Mg8SeTe7 (Fmm2)
functional: WC
calculated E_g^dir: 2.195 eV

Mg2LaTaO6 (R-3), at 2.5 GPa
functional: HSE06
calculated E_g^dir: 5.949 eV
median photon energy hν for optical transitions: 10.33 eV

HfTi2PtSe8 (P2/m)
functional: LAK
calculated E_g^dir: 0.245 eV

BaTeP2O8 (C2/m)
functional: r2SCAN
calculated E_g^dir: 3.518 eV

ordered In0.6Al0.4Sb0.6As0.4 (Cm), external pressure of 2 GPa
functional: vdW-DF-C09
calculated E_g^dir: 0.253 eV

Al3Si5N9O (Pbcm)
functional: PBEsol
calculated E_g^dir: 1.622 eV

Al6N2P3As (P3m1), external pressure of 2 GPa
functional: B3LYP
calculated E_g^dir: 0.745 eV

ilmenite-type ZnSnO3 (R-3)
functional: r2SCAN0
calculated E_g^dir: 4.610 eV
experiment: optical gap 3.7 eV (at an unstated temperature, by optical absorption)